When ordered Sn0.5Ge0.5S0.5Se0.5 (space group Pm, #6) (biaxially strained by +3% in the (001) plane) is calculated with r2SCAN+rVV10, the mean atomic volume is 25.3 Å3/atom.

When BiLiReSb (space group I4/mmm, #139) is calculated with DFT-r2SCAN, the density of states N(E) averaged over approximately E_F ± 0.2 eV is 0.479 states/eV per atom, the electron spin polarization in an energy window around E_F is 9.58 % and the largest on-site spin moment is 0.545 μ_B.

We ran DFT-PBE on AgCo (space group P-6m2, #187) (-3% [11-20] uniaxial strain) and found that its length of lattice vector a is 2.718 Å, its c is 4.621 Å, its mass per unit volume is 9.587 g/cc, its mean nearest-neighbour distance is 2.628 Å, its min. Co–1NN distance is 2.628 Å and its first-shell Co bond distance (max.) is 2.790 Å.

We ran PBE+D3(BJ) on ordered NbS0.5SeTe0.5 (space group P3m1, #156) and found that its calculated band gap E_g is 0.00 eV.

When ZrTiN2 (space group P4/mmm) (-0.8% biaxial strain in the (001) plane) is calculated with DFT-PBEsol (remark: without LO-TO splitting), the top zone-centre optical mode is 605 cm-1.

When a sheet of GeSiCS is calculated with DFT-HSE06, the calculated smallest valence-to-conduction band gap at the same k-point is 1.714 eV.

We ran DFT-r2SCAN on NiPtSi2 (space group P4mm, #99) and found that its mean atomic volume is 13.1 Å3/atom.

We ran SevenNet-0 (machine-learned potential) on NiO (space group R-3m, #166) and found that its mean atomic volume is 9.4 Å3/atom. In the lab, NiO (Fm-3m) shows a volume of 9.12 Å³/atom (diffraction).

When ClCuFH (space group R3m, #160) (biaxially strained by -1% in the (0001) plane) is calculated with PBE+D3(BJ) (remark: doubtful), the c is 16.33 Å.

We ran DFT-PBEsol on AlCoRuSn (space group P4mm, #99) (biaxially strained by +1% in the (001) plane) and found that its total magnetic moment per atom is 0.08 Bohr magnetons per atom.

We ran rSCAN on O6Si2Sn (space group C2, #5) (remark: doubtful: it includes the strain energy of another functional's geometry) and found that its formation energy per atom is -2.45 eV atom⁻¹.

We ran DFT-PBEsol on NbV2W3 (space group Cmmm, #65) (remark: doubtful: the k-mesh, or the interpolation on it, may be too coarse) and found that its density of states N(E) averaged over approximately E_F ± 0.2 eV is 0.792 states/eV per atom.

We ran PBE+D3(BJ) on InSSbTe2 (space group R3m, #160) (at the lattice parameters of BiSbSTe2) and found that its mean nearest-neighbour distance is 2.887 Å and its mean distance d_avg of the 3 nearest atoms from the In site is 2.680 Å.

When TiWO5 (space group I4mm) is calculated with DFT-PBE (remark: doubtful), the conduction-band effective mass is 0.39 m_0.

When α-SSn (+1% [001] uniaxial strain) is calculated with rev-vdW-DF2, the conduction-band effective mass is 0.21 m_0. Experiment gives unstrained SSn (orthorhombic, Pnma) an electron mass of 0.45 m_e (density-of-states).

We ran DFT-PBEsol on GeSi2 (space group P-3m1) (-2.4% uniaxial strain along [1-100]) and found that its softest optical mode frequency at q = 0 (negative if unstable) is 70.01 cm-1.

We ran SevenNet-0 (machine-learned potential) on BaSrSnZrO6 (space group Pmmm) and found that its mean atomic volume is 14.7 Å3/atom.

When Cr2VWMn4 (space group R-3m) is calculated with AM05 (remark: doubtful: it includes the strain energy of another functional's geometry), the formation energy per atom is -0.02 eV atom⁻¹.

When ZrPdSn (space group F-43m) is calculated with MACE-MPA-0+D3(BJ) (machine-learned potential), the longitudinal acoustic velocity (polycrystalline average) is 4.812 km s⁻¹, the v_t (polycrystal) is 2.395 km s⁻¹ and the Debye temperature Θ_D from the average sound velocity is 289.8 K.

When ordered SrZr0.5Ti0.5O3 (space group I4/m, #87) is calculated with DFT-r2SCAN, the length of lattice vector a is 5.642 Å, the c is 8.104 Å, the mass per unit volume is 5.281 g/cc, the mean nearest-neighbour distance is 2.107 Å, the min. Ti–1NN distance is 1.964 Å and the first-shell Ti bond distance (max.) is 1.968 Å.

We ran DFT-PBEsol on ordered Hf0.5Zr0.5GeO4 (space group I-4m2, #119) and found that its conduction-band effective mass is 0.49 m_0.

We ran DFT (LDA) on AgF2K (space group P-3m1, #164) (remark: doubtful) and found that its harmonic average of the effective mass of holes over crystal directions is 5.309 m_0.

When CoPd (space group P-6m2, #187) is calculated with DFT-PBE, the mean atomic volume is 13.5 Å3/atom.

When O3ScY (space group P3m1, #156) is calculated with SCAN, the calculated band gap E_g is 4.17 eV. In experiments on O3ScY (phase not stated), the band gap is 5.8 eV (film, co-sputtered on Ge).